Computed values

When ZnSbAs [Pna21] is calculated with HSE06, the calculated bandgap energy is 0.91 eV.

When Co3NbO6 [R3] is calculated with r2SCAN+rVV10, the maximum local moment m_max is 2.46 μ_B, the spontaneous magnetization is 0.00 T and the energy by which FM order is favored over the best competing order is -13 meV per magnetic atom.

When KLi2As [Fm-3m] (gap: HSE06, wavelength: 589, thickness: 500) is calculated with PBE with independent particles and HSE06's gap, the high-frequency dielectric constant ε∞ in the independent-particle approximation is 7.06.

When rhombohedral silver bismuth diselenide is calculated with HSE06, the mean atomic volume is 24.9 Å^3/atom. Measurements on it find a volume of 24.77 Å³/atom (diffraction).

We ran r2SCAN+rVV10 on CsAg3Te2 [C2/m] and found that its mean atomic volume is 29.4 Å^3/atom.

When MgZnGa [P-6m2] is calculated with r2SCAN, the density is 5.04 g/cm³, the signed distance to the hull of all other phases (positive above) is 34 meV per atom, the cohesive energy (E_coh) is 2.13 eV atom⁻¹ and the total DOS at the Fermi energy is 0.29 per eV per atom.

When ZnICl [P42/nmc] (temperature: 300, bands: hse06, carriers: holes, doping: 19) is calculated with AMSET (r2SCAN's bands fitted to HSE06's, with spin-orbit coupling), the Seebeck coefficient calculated with AMSET at 300 K and a hole concentration of 10¹⁹ cm⁻³ is 498 μV/K.

We ran r2SCAN on SrZrN2 [P4/nmm] and found that its density is 5.05 g/cm³, its signed distance to the hull of all other phases (positive above) is -88 meV per atom and its cohesive energy (E_coh) is 5.83 eV atom⁻¹.

When TlSiH2Br [P21/m] is calculated with r2SCAN, the optical dielectric constant calculated with r2SCAN is 4.30.

When ZrTe2Se [P21/m] is calculated with vdW-DF3-opt2, the calculated bandgap energy is 0.00 eV.

We ran r2SCAN on anhydrous calcium sulfate [I222] (remark: without LO-TO splitting) and found that its highest phonon wavenumber at q = 0 (without LO–TO splitting) is 1191 cm-1. In the lab, CaSO4 (Cmcm) shows a highest zone-centre phonon of 1160 cm⁻¹ (Raman).

When Li3AuTe2 [Pn-3m] is calculated with r2SCAN, the E_form is -0.85 eV atom⁻¹.